Calculated properties

Formula  Space group  Case  Theory  Remark  Result  experiment
Na3NbS2Se2  Cmm2  -  vdW-DF-C09  -  electron band mass 2.46 m₀  -
1T-zirconium ditelluride  P-3m1  applied [11-20]–[1-100] shear of +1.2%  HSE06+D3(BJ)  -  calculated bandgap 0.0 eV  -
AlGa  R-3m  -1% isotropic strain within the (0001) plane  HSE06  -  density of electronic states g(E) within roughly 0.2 eV on either side of the Fermi level 0.335 states/eV per atom; average electron speed at the Fermi level 16.10 10⁵ m/s  -
MnRhBi3  Cmmm  -  optB86b-vdW  -  magnetic moment per atom 0.8 μB per atom  -
TaTi2SiC4  P3m1  -  HSE06  -  density of electronic states g(E) within roughly 0.2 eV on either side of the Fermi level 0.245 states/eV per atom  -
Ir7Sn  Fm-3m  +2.4% [110] uniaxial strain, lateral dimensions fixed  HSE06  -  density of electronic states g(E) within roughly 0.2 eV on either side of the Fermi level 0.531 states/eV per atom  -
Na5H4F  R-3m  +1% isotropic strain within the (0001) plane  HSE06  -  volume 14 Å³/atom  -
HfSc2Pt2Ag3  Amm2  at a pressure of 5 GPa  r2SCAN  -  maximum distance from Hf to its first-shell neighbors 2.695 angstrom; ΔV/V0 -3.845 %  -
Lu2InGaC2O2  P3m1  -  PBEsol  -  density ρ 8.837 g/cm^3; avg. NN distance rNN 2.122 angstrom; cell length a 3.452 angstrom; unit-cell parameter c 10.75 angstrom; Lu-site bond length averaged over the 6 nearest neighbours 2.357 angstrom  -
Ca3SiO  Pnma  at 4.5 GPa  HSE06  -  volume 20 Å³/atom  Ca3SiO (Pnma) at ambient pressure: volume 20.98 Å³/atom (diffraction)
MgVF5  C2/c  at the lattice parameters of MgInF5  LDA  -  largest atomic spin magnetic moment 1.871 μ_B  -
CrCo2Ge  P4/mmm  -1.6% isotropic strain within the (110) plane  r2SCAN  -  density of electronic states g(E) within roughly 0.2 eV on either side of the Fermi level 0.420 states/eV per atom; average electron speed at the Fermi level 2.980 10⁵ m/s; spin polarization near the Fermi level 88.50 %; largest atomic spin magnetic moment 2.305 μ_B; E(ε) − E(0) 5.401 meV/atom; ⟨σ∥⟩ (tension positive) -4.524 GPa  -
VRu3  P63/mmc  applied [0001]–[11-20] shear of +1.8%  r2SCAN  -  density of electronic states g(E) within roughly 0.2 eV on either side of the Fermi level 1.320 states/eV per atom; E(ε) − E(0) 1.414 meV/atom; shear stress τ 1.958 GPa  -
IrAsTe  Pca21  -  WC  -  mh* (harmonic average over directions) 0.327 m₀  -
ZnPb3S4  R-3m  -  HSE06  -  calculated direct band gap 0.978 eV  -
W2S2SeTe  P3m1  -1% isotropic strain within the (0001) plane  GW (G0W0 from LDA)  -  calculated bandgap 1.2 eV  -
As2S2Se  R-3m  +1.5% isotropic strain within the (0001) plane  r2SCAN  -  calculated direct band gap 1.004 eV  -
Sc2FeAl4Si2  I4/mmm  -  revTPSS  -  volume 16 Å³/atom  -
MgMnF6  P312  -  PBEsol  -  volume 11 Å³/atom  -
Co3Ni  P-6m2  -  PBEsol  -  volume 10 Å³/atom  -
In2SnS  I-42d  -  PBEsol  -  E_form -0.2 eV/atom  -
Cs3FeO4  I4/mmm  -  HSE06  -  E_form -1.2 eV/atom  -
CsSbTe2  R3m  +2.4% shear strain between [0001] and [11-20]  HSE06  doubtful  mh* (harmonic average over directions) 1.294 m₀  -
In3P2As  I-4m2  -  r2SCAN  -  volume 27 Å³/atom  -
CsCrTe2  R3m  +0.5% isotropic strain within the (0001) plane  r2SCAN  -  electron band mass 0.35 m₀  -
Fr4CaP2  R-3m  -  PBEsol  without LO-TO splitting  maximum zone-center phonon frequency (no LO-TO splitting) 309 1/cm  -
C5H11NO2  P21/c  -  rVV10  doubtful  mh* (harmonic average over directions) 4.637 m₀  -
rock-salt gallium(II) telluride  Fm-3m  at a pressure of 4 GPa  SCAN  -  density of electronic states g(E) within roughly 0.2 eV on either side of the Fermi level 0.340 states/eV per atom; average electron speed at the Fermi level 13.24 10⁵ m/s  -
NbV4Co  F-43m  -  optPBE-vdW  -  calculated bandgap 0.0 eV  -
AuAlSnSe4  C2  C2 ordering  HSE06  doubtful: it includes the strain energy of another functional's geometry  total-energy difference E − E(ordered I-4) 30.77 meV/atom  -
La4Pt3Au  Pmm2  -  PET-OMat-S (machine-learned potential)  -  bulk modulus B0 77 GPa  -
Ag3Cu5  P2/m  +3% isotropic strain within the (001) plane  PET-OMat-S (machine-learned potential)  -  E(ε) − E(0) 4.097 meV/atom; ⟨σ∥⟩ (tension positive) 1.377 GPa  -